Simulation summary

We ran DFT-PBE on Li2TiWO6 (Pmm2) (remark: doubtful) and found that its mean electron mass is 0.56 electron masses.
We ran DFT-PBEsol on TiSn₃S₆Se₂ (Cm) (under biaxial strain of +1.2% in the (001) plane) and found that its energy relative to the unstrained cell is 1.541 meV/atom and its mean in-plane stress, positive in tension is 0.955 GPa.
When HfMoN₂ (P-3m1) is calculated with MACE-MPA-0 (machine-learned potential), the elastic constant C44 is 126.9 GPa, the Poisson's ratio (Hill average) is 0.306, the longitudinal speed of sound in a polycrystal is 6.100 km/s, the transverse speed of sound in a polycrystal is 3.226 km/s and the elastic Debye temperature is 478.8 K.
In the lab, BN (F-43m) at ambient pressure shows a volume of 5.91 Å³/atom (diffraction). When w-BN (P = 4 GPa) is calculated with GFN1-xTB (tight binding), the volume is 6 Å³ per atom.
We ran PET-OMat-S (machine-learned potential) on InPb₃ (Fm-3m) (remark: without LO-TO splitting) and found that its top optical phonon is 64 cm⁻¹.
When RuNiGeSi (P4mm) is calculated with LAK, the energy of formation is -0.2 eV per atom.
We ran DFT-PBEsol on CdZnO2 (Cm) (remark: doubtful: the gap is so narrow that the bands may be crossed or inverted) and found that its calculated smallest direct gap is 0.091 eV.
When hcp Mg (P6₃/mmc) (P = 2 GPa) is calculated with MEAM (force field), the lowest optical phonon at the zone centre (negative if imaginary) is 145.2 cm⁻¹.
When Hf₃ZrO₈ (Amm2) (under biaxial strain of +1.5% in the (010) plane) is calculated with DFT-PBEsol, the volume is 11 Å³ per atom.
When Li₃PS₄ (I-42m) is calculated with DFT-PBE, the hole mass (harmonic mean over directions) is 1.451 m_e.
We ran DFT-PBE on ZrRuPBr (Pmm2) and found that its density is 5.404 g/cm³, its mean distance to the nearest neighbour is 2.623 Å, its lattice constant a is 3.384 Å, its lattice constant b is 3.603 Å, its lattice constant c is 7.639 Å and its mean distance from the Ru site to its 4 nearest neighbours is 2.476 Å.
When Mg₃Zn₅O₈ (Pm) is calculated with DFT-PBEsol, the energy of formation is -2.1 eV per atom.
In the lab, unstrained NiS (R3m) shows a highest zone-centre phonon of 370 cm⁻¹ (Raman). When NiAs-type NiS (shear strain of +2.4% between the [11-20] and [1-100] directions) is calculated with CHGNet 0.3.0 (machine-learned potential) (remark: without LO-TO splitting), the top optical phonon is 160 cm⁻¹.
When SnO₂ (P6₂22) is calculated with DFT (LDA), the lowest optical phonon at the zone centre (negative if imaginary) is -88.84 cm⁻¹.
When K2TaNbO6 (R3m) (at 6 GPa) is calculated with GLLB-SC (remark: doubtful), the hole mass (harmonic mean over directions) is 1.676 m_e.
When Pb₃Cd₂Se₅ (C2/m) (under biaxial strain of +2% in the (001) plane) is calculated with DFT-r2SCAN, the calculated smallest direct gap is 1.491 eV.
We ran PBE0 on C₅Si (P3m1) (+1.5% (0001) biaxial strain, out-of-plane dimension fixed) and found that its calculated smallest direct gap is 5.178 eV.
When VMnB (Fmmm) (same cell size and shape as NbMnB) is calculated with DFT-PBEsol, the density of states within about 0.2 eV of the Fermi level is 0.934 states/eV per atom, the spin polarisation near the Fermi level is 28.22 % and the largest spin moment on one atom is 1.011 μB.
We ran rSCAN on Nb₃Al₅ (Pmmm) (under biaxial strain of +1.5% in the (001) plane) and found that its density of states within about 0.2 eV of the Fermi level is 0.487 states/eV per atom.
We ran DFT-PBEsol on In₂GaP₂Sb (P3m1) (same cell size and shape as In₂GaAs₂Sb) and found that its mean distance to the nearest neighbour is 2.586 Å and its mean distance from the P site to its 4 nearest neighbours is 2.588 Å.
As measured, Cu (Fm-3m) has a shear modulus of 46 GPa (298 K, annealed), a Young's modulus of 117 GPa (bulk material), a C11 of 176 GPa (fcc), a C12 of 120.9 GPa (fcc, 300 K, electromagnetic acoustic resonance), a C44 of 75.3 GPa (fcc) and a Poisson's ratio of 0.343 (annealed). When Cu (Fm-3m) is calculated with PET-OMat-S (machine-learned potential), the shear modulus (Hill average) is 48.79 GPa, the Young's modulus (Hill average) is 131.6 GPa, the elastic constant C11 is 177.6 GPa, the elastic constant C12 is 128.9 GPa, the elastic constant C44 is 77.43 GPa and the Poisson's ratio (Hill average) is 0.349.
When Li₂FeNi₃O₈ (R-3m) (uniaxial strain ε = -1.5% along [0001]) is calculated with DFT-PBEsol (remark: doubtful), the energy relative to the unstrained cell is 1.532 meV/atom and the uniaxial stress, positive in tension is -3.337 GPa.
We ran PBE+U on CdMn₂O₄ (Fddd) and found that its largest spin moment on one atom is 3.870 μB.
When NiAs-type TiAs (under biaxial strain of -0.8% in the (0001) plane) is calculated with DFT-r2SCAN (remark: without LO-TO splitting), the top optical phonon is 274 cm⁻¹.
Experiment gives CoFe (Pm-3m) a saturation moment per atom of 2.35 μB (CsCl type (B2), atomically ordered). When CsCl-type CoFe is calculated with DFT-PBEsol (remark: doubtful: the cells may differ in a second way, such as a distortion that only some of them made, so their differences needn't come from the stated change), the net moment is 2.3 μB per atom.
When FeCoB2 (Pmn21) (+3% biaxial strain in the (001) plane) is calculated with DFT-PBEsol, the density of states within about 0.2 eV of the Fermi level is 0.643 states/eV per atom, the spin polarisation near the Fermi level is -68.08 %, the largest spin moment on one atom is 1.186 μB, the energy relative to the unstrained cell is 20.55 meV/atom and the mean in-plane stress, positive in tension is 14.47 GPa.
We ran CHGNet 0.3.0 (machine-learned potential) on Mg6CuSn (Amm2) and found that its volume is 21 Å³ per atom.
We ran DFT-PBE on pyrochlore Lu2Hf2O7 (Fd-3m) and found that its energy of formation is -3.6 eV per atom.
When AlNbO4 (P-4m2) is calculated with revPBE (remark: doubtful), the mean electron mass is 0.72 electron masses.
We ran DFT-HSE06 on AgAuO (Cmme) and found that its calculated smallest direct gap is 1.850 eV.
Measurements on unstrained Co2SiO4 (Pnma) find an ordered moment of 3.87 μB (single crystal, for Co, 2.5 K, Co1 (4a) site, neutron diffraction). When γ-Co₂SiO₄ (+2.4% (110) biaxial strain, out-of-plane dimension fixed) is calculated with DFT-r2SCAN, the density of states within about 0.4 eV of the Fermi level is 0.579 states/eV per atom, the spin polarisation near the Fermi level is -99.96 % and the largest spin moment on one atom is 2.692 μB.
When WO₃ (Pm-3m) is calculated with DFT-PBEsol (remark: without LO-TO splitting), the top optical phonon is 574 cm⁻¹.